DFT results

[DFT (PBEsol)] strontium yttrium oxide [Fd-3m]: hole mass (harmonic mean over directions) = 1.489 m_e, shear modulus (Hill average) = 41.00 GPa, Young's modulus (Hill average) = 110.2 GPa, elastic constant C11 = 150.8 GPa, elastic constant C12 = 100.6 GPa, elastic constant C44 = 56.95 GPa; vs experiment: SrY2O4 (Pnma): shear modulus = 64 GPa (polycrystal, 99% dense, ultrasonic pulse-echo); SrY2O4 (orthorhombic, Pnma): Young's modulus = 162 GPa
[HSE06 hybrid DFT] Li2ReBr6 [P-31m] (remark: not the ground state; doubtful): hole mass (harmonic mean over directions) = 1.354 m_e
[HSEsol] K2TaNbO6 [Imm2] (remark: doubtful): hole mass (harmonic mean over directions) = 1.398 m_e
[HSE06 hybrid DFT] RbCdInI6 [P312]: hole mass (harmonic mean over directions) = 1.173 m_e
[WC] MgYCuP2 [P3m1] (remark: doubtful: the gap is so narrow that the bands may be inverted): hole mass (harmonic mean over directions) = 0.250 m_e
[PBEsol+D3] Li4Mg4BiAs3 [P-43m]: hole mass (harmonic mean over directions) = 0.226 m_e, energy of mixing from LiMgAs and LiMgBi in the F-43m structure = 23.17 meV/atom
[r2SCAN meta-GGA] BeZn3Se2S2 [Cmm2]: hole mass (harmonic mean over directions) = 0.447 m_e, shear modulus (Hill average) = 38.00 GPa, Young's modulus (Hill average) = 97.54 GPa, energy of mixing from BeZn3Se4 and BeZn3S4 in the P-43m structure = 10.95 meV/atom, Poisson's ratio (Hill average) = 0.284, longitudinal speed of sound in a polycrystal = 5.283 km/s
[r2SCAN+D3(BJ)] BiSb3Se2Te4 [Pm] (remark: doubtful: the gap is so narrow that the bands may be inverted): hole mass (harmonic mean over directions) = 0.114 m_e
[r2SCAN+rVV10] ScAlTa2O8 [Cmmm]: hole mass (harmonic mean over directions) = 1.923 m_e
[DFT-LDA] CdZn3S3Se [Cm]: hole mass (harmonic mean over directions) = 0.321 m_e
[MS-B86bl] TlAu3O6 [C2/m]: hole mass (harmonic mean over directions) = 1.287 m_e
[TPSS] Ta2WMoO11 [R3m], 2D sheet, 2 layers thick (remark: doubtful): hole mass (harmonic mean over directions) = 1.590 m_e
[DFT (PBEsol)] Ga3BP4 [Pmm2]: hole mass (harmonic mean over directions) = 0.235 m_e, shear modulus (Hill average) = 65.11 GPa, Young's modulus (Hill average) = 159.8 GPa, Poisson's ratio (Hill average) = 0.227, Vickers hardness (empirical estimate) = 9.831 GPa, longitudinal speed of sound in a polycrystal = 6.756 km/s
[rVV10] orthorhombic copper germanate, 2D sheet, layer count 1 (remark: not the ground state; doubtful: the gap is so narrow that the bands may be inverted): hole mass (harmonic mean over directions) = 1.438 m_e
[r2SCAN meta-GGA] Ba2Ca2SbBiS [I4mm] (remark: doubtful): hole mass (harmonic mean over directions) = 0.268 m_e
[rVV10] CaSb2O4 [C2/m]: hole mass (harmonic mean over directions) = 1.321 m_e
[mBEEF] Sr4CaS5 [I4/mmm]: hole mass (harmonic mean over directions) = 0.621 m_e
[TASK] Li2Ba2SbBi [P-6m2]: hole mass (harmonic mean over directions) = 0.302 m_e
[r2SCAN meta-GGA] MgZnGeO4 [Cm] (remark: doubtful): hole mass (harmonic mean over directions) = 2.589 m_e
[AM05] TiGeN2O [Cc]: hole mass (harmonic mean over directions) = 1.769 m_e
[r2SCAN meta-GGA] stannic oxide [I4_1/amd] (remark: doubtful): hole mass (harmonic mean over directions) = 3.175 m_e
[MS2] Hf2TiS3Se3 [R3]: hole mass (harmonic mean over directions) = 0.271 m_e
[MS-PBEl] AuPS2 [Pm] (remark: doubtful): hole mass (harmonic mean over directions) = 0.881 m_e
[r2SCAN+D3(BJ)] HfZrMo4O16 [C2/m]: hole mass (harmonic mean over directions) = 2.198 m_e, energy of mixing from ZrMo2O8 and HfMo2O8 in the C2/m structure = 0.125 meV/atom